DFT results

r2SCAN run on ZnCd₄Se₅ [I-4m2, No. 119] finished: unit cell dimension a = 4.257 angstrom, unit cell dimension c = 30.44 angstrom
SevenNet-l3i5 (machine-learned potential) run on (100) ZnPbPF surface [P4/nmm, No. 129], 7.9-Å-thick slab finished: E_surf = 0.30 J m⁻²
PET-OMAD-S (machine-learned potential) run on (001) rutile SnO₂ surface [P4₂/mnm, No. 136], 4.9-Å-thick slab finished: E_surf = 2.13 J m⁻²
PBEsol run on SnSiO4 [Cmmm], neutral Si-on-Sn antisite, 24-atom cell, from the pure elements finished: E_form = -2.67 eV
PBE run on (110) face-centered cubic Co surface, 8.7-Å-thick slab finished: mean nearest-neighbour (NN) spacing = 2.399 angstrom, height difference between the highest and lowest nuclei in the film = 7.247 angstrom, minimum atomic pair distance r_min = 2.369 angstrom
rev-vdW-DF2 run on PdSeO₃ [P2₁/m, No. 11], two-dimensional crystal, 2 monolayers finished: hole effective mass (harmonic mean over directions) = 1.831 mₑ
PBE run on Al₃In₂AsSb₄ [R3m, No. 160] finished: unit cell dimension a = 4.450 angstrom, unit cell dimension c = 54.68 angstrom, ρ = 4.636 g/cc, mean nearest-neighbour (NN) spacing = 2.695 angstrom, minimum atomic pair distance r_min = 2.649 angstrom
LDA run on KNaLi2Se2 [P4mm], Sb substituting for Se (site 1 of 2), 1 in 8 (remark: doubtful: it includes the strain energy of another functional's geometry) finished: substitutional energy = 3.17 eV
PBE+D3(BJ) run on Ga2TeSe [P-6m2], neutral Ga vacancy (next to 1 Ga and 3 Te), 32-atom cell, from the pure elements finished: E_form = 1.71 eV
PBEsol run on Al₆Ag [C2/m, No. 12], point defect v_Ag×, 28-site supercell finished: DOS within ~0.4 eV of E_F = 0.415 states/eV per atom
PBE+D3 run on CsI, thin film exposing the (001) face, ~12 Å thick, outermost Cs replaced by K finished: EA = 2.13 eV
LDA run on Mo₄S₅SeTe₂ [Cm, No. 8] finished: volume per atom = 19.4 A^3/atom
PBEsol run on InB2PAs2 [P3m1] finished: DOS within ~0.4 eV of E_F = 0.139 states/eV per atom
MACE-MPA-0 (machine-learned potential) run on NbVS₄ [P-6m2, No. 187], point defect Va_S× (next to 3 V), relative to the pure elements, supercell of 24 atoms (remark: doubtful: it includes the strain energy of another functional's geometry) finished: E_form = 1.37 eV
r2SCAN+D3(BJ) run on Sn₂TiS₆ [C2/m, No. 12] finished: unit cell dimension a = 13.38 angstrom, lattice parameter b = 3.577 angstrom, unit cell dimension c = 8.496 angstrom, ρ = 4.032 g/cc, mean nearest-neighbour (NN) spacing = 2.497 angstrom, angle between the a and c axes of the conventional cell = 104.6 deg
SevenNet-0 (machine-learned potential) run on GaScO₃ [C2/m, No. 12] finished: formation energy from the elements = -2.75 eV atom⁻¹
B3LYP run on Ga₅InN₆ [P1, No. 1] finished: calculated maximum gap around the Fermi energy = 2.876 eV, calculated energy separation between the highest filled and lowest empty states = 2.876 eV
PBEsol run on WZrN₂ [P-6m2, No. 187], point defect v_N× (next to 2 W and 3 Zr), 32-site supercell finished: average displacement of first-nearest-neighbor atoms away from the defect site = -0.072 angstrom, largest atomic shift in the host crystal = 0.161 angstrom
PBEsol run on Nb₄Ta₂O₁₅ [Cm, No. 8] finished: formation energy from the elements = -2.78 eV atom⁻¹
PBE+D3(BJ) run on Sn₂SSeTe₂ [P3m1, No. 156] finished: unit cell dimension a = 3.913 angstrom, unit cell dimension c = 12.35 angstrom
HSE06@PBE run on (100) HfO₂ surface [P4₂/nmc, No. 137], 9.0-Å-thick slab finished: valence band maximum below the vacuum level = 6.22 eV
PBE run on PbHfSi₂O₈ [Cmm2, No. 35] finished: unit cell dimension a = 6.492 angstrom, lattice parameter b = 6.452 angstrom, unit cell dimension c = 6.107 angstrom, ρ = 7.398 g/cc, mean nearest-neighbour (NN) spacing = 1.854 angstrom, avg. distance from Pb to its 6 NNs = 2.163 angstrom
PBE run on AlB₃N₄ [P6₃mc, No. 186] finished: volume per atom = 7.1 A^3/atom
r2SCAN run on NiZnRb₂Cl₆ [P-3m1, No. 164] finished: magnetic moment = 0.20 μ_B/atom
LDA run on La3LuO6 [Cm], neutral O vacancy (site 5 of 6), 30-atom cell finished: average displacement of first-nearest-neighbor atoms away from the defect site = 0.012 angstrom, largest atomic shift in the host crystal = 0.158 angstrom
PBEsol run on In2Al3As5 [I-4m2], (100) surface, 4.1 Å film finished: calculated lowest direct bandgap = 1.637 eV
r2SCAN run on HfTiGeSi3 [C2], (100) surface, 6.5 Å film (remark: doubtful: it includes the strain energy of another functional's geometry) finished: E_surf = 1.79 J m⁻²
PBE run on MgGeN2 [P3m1], neutral Li interstitial, under -2.25% of biaxial strain in the (0001) plane (on the ordered crystal's own axes), 36-atom cell finished: calculated maximum gap around the Fermi energy = 0.552 eV, calculated energy separation between the highest filled and lowest empty states = 0.000 eV [measured: MgGeN2 (Pna21): band gap = 4.28 eV (film, optical transmittance)]
PET-OMat-S (machine-learned potential) run on SrCo2As2 [I4/mmm], (101) surface, 7.5 Å film finished: E_surf = 0.81 J m⁻²
HSE06 run on ZrHf₃S₇Se [P1, No. 1], point defect Nb_Hf (site 2 of 3), 1 out of 6 (remark: doubtful) finished: total magnetic moment per cell = 1 Bohr magnetons, largest on-site spin moment = 0.664 Bohr magnetons
vdW-DF-C09 run on TiZr₂HfO₈ [Cmmm, No. 65], point defect P_O (next to 1 Hf and 2 Zr), 1 out of 16 finished: calculated energy separation between the highest filled and lowest empty states = 0.329 eV
PBE run on gamma-TiCu [P4/nmm], (100) surface, 7.8 Å film finished: E_surf = 2.01 J m⁻²